PBE run on Cu2BiSbS4 (space group P21/m, monoclinic), uniaxially strained by +2.4% along [010] finished: length of lattice vector a = 6.197 Å, b lattice parameter = 3.988 Å, cell length c = 14.31 Å, ρ = 5.504 g/cm^3, average nearest-neighbor distance = 2.375 Å, d_min(Bi–first shell) = 2.591 Å
HSE06 run on low quartz (SiO2) finished: calculated energy band gap = 7.51 eV; vs experimental value: band gap = 9.0 eV (quartz, approximate)
PW91 run on Ba2NF (space group P-3m1, trigonal), +4.5% biaxial (0001) strain at constant perpendicular cell length finished: calculated energy band gap = 1.20 eV
PBEsol run on BaCaTi2O6 (space group Cmcm, orthorhombic) finished: ρ = 5.130 g/cm^3, average nearest-neighbor distance = 2.091 Å, length of lattice vector a = 7.838 Å, b lattice parameter = 7.823 Å, cell length c = 7.795 Å, ⟨d⟩ from the Ba site to its 10 NNs = 2.751 Å
PBE+D3(BJ) run on WMo3Te8 (space group Pm, monoclinic), at p = 4 GPa finished: density of states N(E) averaged over approximately EF ± 0.4 eV = 0.347 states/eV per atom
rSCAN run on HfZrNbN3 (space group I4mm, tetragonal) (remark: doubtful: the average over energy may be far from the value at the Fermi level itself, and can even change the other way) finished: density of states N(E) averaged over approximately EF ± 0.2 eV = 0.311 states/eV per atom
r2SCAN run on Pb2Sn4SSe5 (space group Cm, monoclinic), [001] axis strained by -1.5%, remaining dimensions unchanged finished: strain energy Es = 1.033 meV/atom, tension-positive uniaxial stress = -0.753 GPa
LDA run on AuAl (space group Fd-3m, cubic), at the lattice parameters of LiAl (remark: without LO-TO splitting) finished: top zone-centre optical mode = 260 1/cm
PBEsol run on B2 ScRu (space group Pm-3m), +3% uniaxial strain along [110], other dimensions held finished: average nearest-neighbor distance = 2.744 Å, d_min(Ru–first shell) = 2.744 Å, maximum distance from Ru to its first-shell neighbors = 2.800 Å
PBEsol+D3 run on InGaSb2 (space group F-43m) finished: total-energy difference E − E(ordered P-4m2) = 6.505 meV/atom
optB88-vdW run on Co (space group Fm-3m) finished: C12 = 177.5 GPa, C44 = 142.7 GPa, highest spin moment of any atom = 1.637 Bohr magnetons; vs experimental value: C12 = 160 GPa (298 K), C44 = 92 GPa (298 K); Co (cubic close-packed (fcc), nanocrystalline, Fm-3m): ordered moment = 1.8 μB (film, 21.6 nm, for Co, 300 K, SQUID magnetometry)
revPBE run on A-type Y2O3 (space group P-3m1, trigonal) finished: lowest optical phonon frequency at Γ (imaginary shown as negative) = 131.4 1/cm
revPBE run on GaAl3N4 (space group P-43m, cubic), at p = 4 GPa finished: calculated energy band gap = 3.48 eV; vs experimental value: Al0.75Ga0.25N (alloy, wurtzite, P63mc): band gap = 5.25 eV (film, 300 K, deep-UV photoluminescence)
PET-MAD-S 1.6 (machine-learned potential) run on CaMgNCl (space group I-4m2, tetragonal) finished: volume per atom = 17.1 Å³ per atom
r2SCAN run on ScTi3Al12 (space group P4mm, tetragonal) finished: formation energy per atom = -0.44 eV per atom
PBEsol run on LiNbO3-type LiTaO3 finished: volume per atom = 10.5 Å³ per atom; vs experimental value: volume = 10.56 Å³/atom (diffraction)